[r2SCAN meta-GGA] thortveitite-type yttrium disilicate, -1% biaxial strain in the (001) plane (remark: without LO-TO splitting): ω_max(Γ) = 1098 1/cm
[MACE-MPA-0+D3(BJ) (machine-learned potential)] Cs2TlVSe4 (I-42m), -2.25% uniaxial strain along [110], other dimensions held (remark: without LO-TO splitting): ω_max(Γ) = 364 1/cm
[PET-MAD-S 1.6 (machine-learned potential)] La4Pd2Zn2BC (I4/mmm), -1.2% uniaxial strain along [100] (remark: without LO-TO splitting): ω_max(Γ) = 756 1/cm
[r2SCAN meta-GGA] dicobalt boride (I4/mcm), at 8 GPa (remark: without LO-TO splitting): ω_max(Γ) = 554 1/cm
[rVV10] HPbSeCl (C2/m) (remark: without LO-TO splitting): ω_max(Γ) = 2261 1/cm
[vdW-DF2] Ca2In2S5 (P-3m1) (remark: without LO-TO splitting): ω_max(Γ) = 369 1/cm
[vdW-DF2] tantalum arsenide (I41md), +1.5% shear strain between [001] and [110] (remark: without LO-TO splitting): ω_max(Γ) = 234 1/cm [expt.: TaAs (I41md): highest zone-centre phonon 261 cm⁻¹ (at room temperature, by polarised Raman scattering, on a single crystal)]
[PET-OMat-S+D3(BJ) (machine-learned potential)] AgZn2InSe4 (I-42m), -4.5% biaxial strain in the (001) plane (remark: without LO-TO splitting): ω_max(Γ) = 228 1/cm
[PET-MAD-S 1.6 (machine-learned potential)] K2Ga2S2TeSe (Pm) (remark: without LO-TO splitting): ω_max(Γ) = 478 1/cm
[r2SCAN meta-GGA] SnGe5C2 (R3m), -0.75% biaxial strain in the (0001) plane (remark: without LO-TO splitting): ω_max(Γ) = 862 1/cm
[DFT-LDA] TiIn (P4/mmm) (remark: without LO-TO splitting): ω_max(Γ) = 252 1/cm
[GGA-PBEsol] Na2SrGeBr6 (R3) (remark: without LO-TO splitting): ω_max(Γ) = 166 1/cm
[GGA-PBEsol] B3AlNSb3 (R3m) (remark: without LO-TO splitting): ω_max(Γ) = 780 1/cm
[GGA-PBEsol] Cd3Hg2Se5 (I-4m2), -1% uniaxial strain along [100] (remark: without LO-TO splitting): ω_max(Γ) = 189 1/cm
[GGA-PBEsol] vanadium aluminum carbide MAX phase, -1.5% biaxial strain in the (11-20) plane, other dimensions held (remark: without LO-TO splitting): ω_max(Γ) = 750 1/cm
[r2SCAN meta-GGA] RbIrTe2 (P63/mmc), on the lattice of CsIrTe2 (remark: without LO-TO splitting): ω_max(Γ) = 169 1/cm
[GGA-PBEsol] Sr2TiAlO6 (Fm-3m) (remark: without LO-TO splitting): ω_max(Γ) = 774 1/cm
[HSE06 hybrid DFT] NbRhCo4 (F-43m) (remark: doubtful: the run may have ended in a false, metastable or unconverged electronic or spin state; without LO-TO splitting): ω_max(Γ) = 374 1/cm
[GGA-PBEsol] Pd2In3 (P-3m1), +2.4% uniaxial strain along [0001], other dimensions held (remark: doubtful: the k-mesh, or the interpolation on it, may be too coarse; without LO-TO splitting): ω_max(Γ) = 171 1/cm
[r2SCAN meta-GGA] Zn3MoN4 (Pmn21), -1% biaxial strain in the (001) plane (remark: without LO-TO splitting): ω_max(Γ) = 855 1/cm
[MACE-MPA-0 (machine-learned potential)] Zr3Hf2NbN6 (P3m1) (remark: without LO-TO splitting): ω_max(Γ) = 485 1/cm
[r2SCAN+rVV10] TaSeS (P2/m), on the lattice of PtSeS (remark: without LO-TO splitting): ω_max(Γ) = 337 1/cm
[rev-vdW-DF2] 3R-tungsten disulfide, +1.5% biaxial strain in the (0001) plane (remark: without LO-TO splitting): ω_max(Γ) = 417 1/cm [expt.: unstrained WS2 (P63/mmc): highest zone-centre phonon 438.3 cm⁻¹ (powder, 300 K, infrared reflectance)]
[r2SCAN meta-GGA] Li2Al2Se3Te (C2) (remark: without LO-TO splitting): ω_max(Γ) = 376 1/cm